* zinc-blende CuI: RPBE elastic constant C33 42.0 GPa, elastic constant C44 19.9 GPa, elastic constant C66 19.9 GPa; vs experiment: C44 18.2 GPa (sphalerite)
* rock-salt LaS [Fm-3m]: B3LYP elastic constant C33 176 GPa, elastic constant C44 23.7 GPa, elastic constant C66 23.7 GPa
* CsCl-type TmZn: revPBE+D3 elastic constant C33 102 GPa, elastic constant C44 55.9 GPa, elastic constant C66 55.9 GPa; vs experiment: C44 52.2 GPa (300 K)
* skutterudite CoAs3 [Im-3]: revPBE+D3 elastic constant C33 276 GPa, elastic constant C44 83.7 GPa, elastic constant C66 83.7 GPa
* α-NbO2 [I41/a]: BLYP elastic constant C33 328 GPa, elastic constant C44 85.8 GPa, elastic constant C66 57.7 GPa; vs experiment: C33 388 GPa (295 K, ultrasonic velocities), C44 94 GPa (single crystal, 293 K), C66 57 GPa (295 K, ultrasonic velocities)
* barite (BaSO4): revPBE+D3 elastic constant C33 98.0 GPa, elastic constant C44 6.9 GPa, elastic constant C66 21.4 GPa
* rock-salt CaSe [Fm-3m]: optB88-vdW elastic constant C33 118 GPa, elastic constant C44 28.0 GPa, elastic constant C66 28.0 GPa
* Bi2Ge3O9 [P63/m]: LAK elastic constant C33 80.3 GPa, elastic constant C44 34.7 GPa, elastic constant C66 41.6 GPa
* Cd2SiO4 [Fddd]: HSEsol elastic constant C33 307 GPa, elastic constant C44 25.3 GPa, elastic constant C66 43.9 GPa
* LiI [Fm-3m]: vdW-DF3-opt2 elastic constant C33 41.8 GPa, elastic constant C44 15.9 GPa, elastic constant C66 15.9 GPa; vs experiment: C44 13.5 GPa (rock salt, single crystal)
* NaCl-type BaO: optB88-vdW elastic constant C33 134 GPa, elastic constant C44 34.6 GPa, elastic constant C66 34.6 GPa; vs experiment: C44 33.7 GPa (experimental value quoted from Madelung's handbook)
* Sr2Co2O5 [Ima2]: r2SCAN+D4 elastic constant C33 194 GPa, elastic constant C44 50.5 GPa, elastic constant C66 57.2 GPa
* layered perovskite Sr2RuO4 [I4/mmm]: BEEF-vdW elastic constant C33 212 GPa, elastic constant C44 60.1 GPa, elastic constant C66 54.9 GPa; vs experiment: C33 257.2 GPa (tetragonal layered perovskite, single crystal, 4 K, resonant ultrasound spectroscopy), C44 69.5 GPa (tetragonal layered perovskite, single crystal, 4 K, resonant ultrasound spectroscopy), C66 65.5 GPa (tetragonal layered perovskite, single crystal, 4 K, resonant ultrasound spectroscopy)
* Be4Si2O7(OH)2 [Cmc21]: optB86b-vdW elastic constant C33 225 GPa, elastic constant C44 91.4 GPa, elastic constant C66 61.0 GPa
* C15 TaV2: AM05 elastic constant C33 276 GPa, elastic constant C44 32.3 GPa, elastic constant C66 32.3 GPa
* rock-salt RbI [Fm-3m]: LAK elastic constant C33 34.3 GPa, elastic constant C44 3.0 GPa, elastic constant C66 3.0 GPa; vs experiment: C44 2.79 GPa (NaCl type, single crystal, 298 K)
* rhombohedral Bi2Se3 [R-3m]: vdW-DF-cx elastic constant C33 42.5 GPa, elastic constant C44 27.1 GPa, elastic constant C66 30.8 GPa
* Ti4Ni2O [Fd-3m]: HSEsol elastic constant C33 343 GPa, elastic constant C44 119 GPa, elastic constant C66 119 GPa
* cubic UO2: PBEsol elastic constant C33 398 GPa, elastic constant C44 78.9 GPa, elastic constant C66 78.9 GPa; vs experiment: C44 64.1 GPa (fluorite, single crystal)
* cubic perovskite KNbO3: PBEsol elastic constant C33 418 GPa, elastic constant C44 94.2 GPa, elastic constant C66 94.2 GPa; vs experiment: C44 90 GPa (cubic, high-temperature cubic phase)
* Mg10Si3O14(OH)4 [Pnn2]: PBE+D3 elastic constant C33 275 GPa, elastic constant C44 87.6 GPa, elastic constant C66 87.2 GPa
* rock-salt RbCl: revPBE+D3 elastic constant C33 34.8 GPa, elastic constant C44 4.1 GPa, elastic constant C66 4.1 GPa; vs experiment: C44 4.75 GPa (single crystal, 222 K)
* tausonite (SrTiO3): RPBE elastic constant C33 285 GPa, elastic constant C44 106 GPa, elastic constant C66 106 GPa; vs experiment: C44 123.6 GPa (single crystal, 293 K, ultrasonic)
* wurtzite GaN [P63mc]: r2SCAN elastic constant C33 396 GPa, elastic constant C44 96.2 GPa, elastic constant C66 112 GPa; vs experiment: C33 387 GPa (wurtzite, 300 K), C44 105 GPa (single crystal, 300 K), C66 115.4 GPa (wurtzite, 0 K, antenna-transmission acoustic resonance)